Simulation summary

Mn2Na2CS [P4mm, #99] by PBE → N(E) within ~0.2 eV of E_F 0.620 states/eV per atom, spin polarisation in the vicinity of the Fermi level -21.61 %, maximum site-projected spin moment 1.105 μB
FeLi3As2O8 [C2/c, #15] by PBE+U → net spin moment 0.4 μB per atom
ZrAl4C4 [P-3m1, #164], at 4 GPa by r2SCAN → cell volume per atom 12 Å³ per atom
GeSi3O8 [P3, #143] by PBE0@PBE → theoretical E_gap 7.4 eV
MoVTaO8 [Cm, #8], at 2.5 GPa by r2SCAN → cell length a 19.86 Å, b-axis length 3.727 Å, length of lattice vector c 3.906 Å, mass density 5.237 g/cm^3, mean NN distance 1.787 Å, shortest O–neighbor distance in the first coordination shell 1.608 Å
ZnMgO2 [R-3m, #166] by revPBE+D3(BJ) → ΔE relative to Pmn21 -48.67 meV atom⁻¹
Nb3N5 [Cmcm, #63], +2.4% uniaxial strain along [100] by CHGNet 0.3.0 (machine-learned potential) → cell volume per atom 13 Å³ per atom
zinc-blende GaSb by HSE06+D3(BJ)-ATM+SOC → theoretical E_gap 0.7 eV [measured: band gap = 0.81 eV (zinc blende, 0 K, temperature-dependent photoluminescence)]
PtCo3Si4 [R3, #146], +3.38% shear strain between [11-20] and [0001] by PBEsol → N(E) within ~0.2 eV of E_F 0.432 states/eV per atom, elastic strain energy 3.401 meV atom⁻¹, stress in shear 2.745 GPa
MgSn5O6 [Cm], +1.6% uniaxial strain along [010] by PBE → cell length a 11.38 Å, b-axis length 5.569 Å, length of lattice vector c 7.395 Å, mass density 5.201 g/cm^3, mean NN distance 2.148 Å, shortest Sn–neighbor distance in the first coordination shell 2.238 Å
Fe4Cr [C2/m, #12], +3.6% uniaxial strain along [001], other dimensions held by PBEsol (remark: doubtful) → theoretical E_gap 0.0 eV
Au2Th [P6/mmm, #191], at 6 GPa by r2SCAN → cell volume per atom 22 Å³ per atom [measured: Au2Th (P6/mmm) at ambient pressure: volume = 22.06 Å³/atom (diffraction)]
Sn6Ni2Co [I4/mmm, #139] by PBE → elastic tensor component C33 135.1 GPa, elastic tensor component C44 26.98 GPa, Voigt-Reuss-Hill Poisson ratio ν_VRH 0.320, v_L (polycrystal) 3.961 km s⁻¹, transverse elastic wave velocity in the polycrystal 2.039 km s⁻¹, θ_D^el 246.0 K
Al4SbAs3 [P-43m, #215], -1.5% uniaxial strain along [001] by PBEsol+D3(BJ) → theoretical E_gap 0.5 eV
BN, 2D sheet, -1.2% uniaxial strain along a shortest lattice vector by PBE → electron affinity 1.2 eV
MgCl2, 2D sheet by r2SCAN → average in-plane Young's modulus Y_2D 41.64 N/m